[r2SCAN+U] V2Mo2O11 in C2/m: calculated least direct gap = 1.62 eV
[DFT-HSE06] TlGaSe2 in I4/mcm: calculated least direct gap = 1.03 eV, calculated band gap with spin-orbit coupling = 0.83 eV [measured: TlGaSe2 (C2/c): band gap = 1.93 eV]
[DFT-HSE06] ScAsO3 in R3c: calculated least direct gap = 2.24 eV
[HSE06+D3] As4S3 in Pnma: calculated least direct gap = 2.62 eV, density = 3.92 g/cm³, energy above competing phases = 36 meV/atom [measured: density = 3.58 g/cm³ (dimorphite (II), natural mineral)]
[DFT-HSE06] Na2MnO3 in C2/m: calculated least direct gap = 3.90 eV
[DFT-HSE06] Sc2GeTe4 in C2/m: calculated least direct gap = 1.27 eV, calculated band gap with spin-orbit coupling = 0.69 eV
[DFT-HSE06] Sr3(SeO3)2Cl2 in C2: calculated least direct gap = 5.69 eV
[r2SCAN+U+rVV10] CuMo2O7 in P2/c: calculated least direct gap = 2.23 eV
[DFT-HSE06] Sb2TeSe2 in R3m: calculated least direct gap = 0.64 eV
[DFT-HSE06] AuInSe2 in R-3m: calculated least direct gap = 1.00 eV
[DFT-HSE06] coesite (SiO2) in C2/c: calculated least direct gap = 7.90 eV [measured: SiO2 (P42/mnm): optical gap = 8.75 eV (single crystal, 290 K, optical absorption threshold)]
[DFT-HSE06] cubic Sr3Al2O6: calculated least direct gap = 5.70 eV [measured: band gap = 6.3 eV]